Simulation summary

Q: What does LDA give for tetragonal PbTiO$_{3}$ in P4mm, tetragonal ((110) plane strained biaxially by -1.6%)?
A: The volume per atom is 11.9 Å^3/atom.
As measured, unstrained PbTiO3 (P4mm) has a volume of 12.68 Å³/atom (298 K, diffraction).